Computed values

formula; symmetry; case; theory; remark; result; observed
tantalum tungsten rhenium phosphide (TaWRe2P4); Fmm2; -; r²SCAN; -; volume per atom 14.5 Å³/atom; -
SrAgAsO4; Cmcm; -; optB88-vdW; -; E_form -1.75 eV/atom; -
K2S2O5; P21/m; -1.5% biaxial strain in the (001) plane; r²SCAN; -; volume per atom 17.3 Å³/atom; unstrained K2S2O5 (P21/m): volume = 17.50 Å³/atom (diffraction)
cesium strontium magnesium sulfide (Cs2SrMg2S4); C2/m; (001) plane strained biaxially by -0.8%; GGA-PBEsol; without LO-TO splitting; highest Γ-point phonon frequency 389 cm^-1; -
FeAl3; P42/mnm; on the lattice of FeIn3; r²SCAN; without LO-TO splitting; highest Γ-point phonon frequency 284 cm^-1; -
half-Heusler NbCoSb; F-43m; with the lattice vectors of CoZnSb; MS2; -; "density of states N(E) averaged over approximately E_F ± 0.2 eV 1.123 states/eV per atom; average Fermi velocity 2.744 10⁵ m/s; maximum spin magnetic moment on a single atom 0.000 μ_B"; -
La-Ni-Al compound La2Ni2Al; Immm; -; r²SCAN; -; "unit-cell parameter a 4.337 Å; cell length b 5.542 Å; unit-cell parameter c 8.675 Å; crystallographic density D_x 6.724 g/cc; average nearest-neighbor distance 2.722 Å"; -
L21 ZnNi2Ge; -; -; r²SCAN; -; "unit-cell parameter a 5.736 Å; crystallographic density D_x 8.988 g/cc; average nearest-neighbor distance 2.484 Å"; -
Al2In5P4As3; R3m; (0001) plane strained biaxially by +2.4%; r²SCAN; -; volume per atom 26.2 Å³/atom; -
magnesium silicon arsenide; Pna2_1; -; GGA-PBEsol; -; electron effective mass 0.38 m₀; -
lanthanum yttrium titanium oxide (LaY2TiO); P4/mmm; -; SCAN; -; density of states N(E) averaged over approximately E_F ± 0.2 eV 1.194 states/eV per atom; -
ordered Hf0.2Ti0.8Se2; P-3m1; with the lattice vectors of HfZr4Se10; r²SCAN; -; calculated minimum vertical band gap 0.262 eV; -
L12 titanium trialuminide; Pm-3m; under uniaxial strain of +0.5% in the [110] direction; GGA-PBEsol; -; volume per atom 15.5 Å³/atom; -
FePdPt2; P4/mmm; -; HSE; -; total magnetic moment per atom 1.27 μB/atom; -
LaBN2; R-3m; (10-10) plane strained biaxially by -1.5%; LDA; -; calculated minimum vertical band gap 3.098 eV; -
strontium lutetium oxide; Fd-3m; -; PET-OMat-S+D3(BJ) (machine-learned potential); -; "average κ_L at 300 K 10.06 W m-1 K-1; κ_l,avg (300 K, no isotope scattering) 10.07 W m-1 K-1"; -
yttrium orthoscandate; R32; -; GGA-PBEsol; -; "lowest ω_opt(Γ) (< 0 if imaginary) 164.3 cm^-1; average κ_L at 300 K 7.216 W m-1 K-1; phonon thermal conductivity perpendicular to the c-axis at 300 K 7.587 W m-1 K-1; κ_ph ∥ c at 300 K 6.475 W m-1 K-1; κ_l,avg (300 K, no isotope scattering) 7.217 W m-1 K-1"; YScO3 (cubic sesquioxide, Ia-3): thermal conductivity = 4.1 W/(m K) (single crystal, undoped)
Al2NP; Pmn21; on the lattice of Ga2NP; GGA-PBEsol; doubtful: the gap is so narrow that the bands may be crossed or inverted; calculated minimum vertical band gap 0.118 eV; -
Zr-Ti-Sn compound Zr2TiSn; P4/mmm; -; OFR2; doubtful: the cell and its end members may not have kept one structure; energy of mixing ΔE_mix (reference states: Ti3Sn and Zr3Sn, both in space group Pm-3m) 19.04 meV per atom; -
V-Rh compound VRh7; Fm-3m; -; PBEsol+DMFT; -; "highest long-lived on-site d-electron moment in the paramagnetic (PM) phase 0.351 μ_B; max. d-shell μ_inst 1.923 μ_B; quasiparticle mass renormalisation 1.239"; -
lead magnesium selenide (Pb3MgSe4); P4/mmm; -; HISS; -; calculated energy gap 0.80 eV; -
potassium strontium iodide (KSrI3); Cmcm; 8 GPa; r²SCAN; without LO-TO splitting; highest Γ-point phonon frequency 188 cm^-1; -
KAgTl2O2; Cm; -; GGA-PBEsol; doubtful; "relative permittivity ε_r (electronic contribution, averaged over directions) 7.996; long-wavelength index of refraction (isotropic average) 2.828"; -
AgCuS; P63/mmc; -; SCAN; -; volume per atom 16.3 Å³/atom; AgCuS (Pmc21): volume = 17.58 Å³/atom (13 K, diffraction)